Calculations on rhombohedral lead niobate [R3m] with r²SCAN yield an average volume per atom of 13.8 Å³/atom. When PbNb2O6 (R3m) is measured, the volume is 13.62 Å³/atom (diffraction). Calculations on Ca2Mg3Pt2Ga [Cm] with r²SCAN yield an average volume per atom of 21.7 Å³/atom.